ordered W0.5Mo0.5O3 (P4cc), +1% biaxial strain in the (001) plane; SevenNet-0 (machine-learned potential) (remark: doubtful); volume: 14.6 Å³ per atom
Al2InSc3N6 (C2); PET-OMat-S (machine-learned potential); volume: 10.8 Å³ per atom
3R-MoSSe (R3m), -1% biaxial strain in the (0001) plane; GFN1-xTB (tight binding) (remark: doubtful: it relaxed to a cell whose proportions differ from the given one's by over 8%); volume: 18.5 Å³ per atom
spinel CdCr2S4 (Fd-3m), +1% biaxial strain in the (001) plane; r2SCAN; volume: 19.6 Å³ per atom; vs experiment: unstrained CdCr2S4 (Fd-3m): volume = 19.05 Å³/atom (diffraction)
Ba2AlTaO6 (Fm-3m), started as R-3; MACE-MPA-0 (machine-learned potential); volume: 13.0 Å³ per atom
InPdLi2 (F-43m), +2% uniaxial strain along [111]; PBE; volume: 16.6 Å³ per atom
V3CN2 (C2/m); PET-OMat-S (machine-learned potential); volume: 8.9 Å³ per atom
rocksalt LaN; PBEsol; volume: 18.1 Å³ per atom; vs experiment: volume = 18.62 Å³/atom (diffraction)
monoclinic AlGaO3 (C2/m); PBEsol; volume: 9.9 Å³ per atom
GaScO3 (R3c); PBEsol; volume: 10.6 Å³ per atom
SnGeSi4 (Cm), +1.6% uniaxial strain along [100]; GFN1-xTB (tight binding); volume: 25.9 Å³ per atom
GaIn2As3 (I-4m2); LDA; volume: 25.5 Å³ per atom
ordered GaP0.5Sb0.5 (R3m); PET-MAD-S 1.6 (machine-learned potential); volume: 24.4 Å³ per atom
AgZr3 (Pm-3m); r2SCAN; volume: 21.3 Å³ per atom; vs experiment: AgZr3 (P4/mmm): volume = 20.78 Å³/atom (diffraction)
delta-WN (P-6m2), +1.6% biaxial strain in the (0001) plane; PBEsol; volume: 10.3 Å³ per atom; vs experiment: unstrained WN (P-6m2): volume = 10.23 Å³/atom (diffraction)
Ti2SrCaO6 (Fm-3m); PBEsol; volume: 11.6 Å³ per atom